Simulation summary

epsilon-dititanium nitride (space group P4₂/mnm, No. 136) | PET-OMat-S (machine-learned potential) | mean atomic volume 12.4 Å³/atom; vs experiment: volume = 12.37 Å³/atom (diffraction)